DFT results

YLi2CsBr6 in P1, no. 1 was studied in DSH, where its calculated widest gap near the Fermi level equals 7.564 eV and its calculated gap between filled and empty levels equals 7.564 eV.

Measurements on TaBiBa2O6 (R-3) find a band gap of 3.2 eV (film, 40 nm, optical absorption). Within HSE06, TaBiBa2O6 in R-3, no. 148 is found to have a calculated widest gap near the Fermi level of 3.615 eV and a calculated gap between filled and empty levels of 3.615 eV.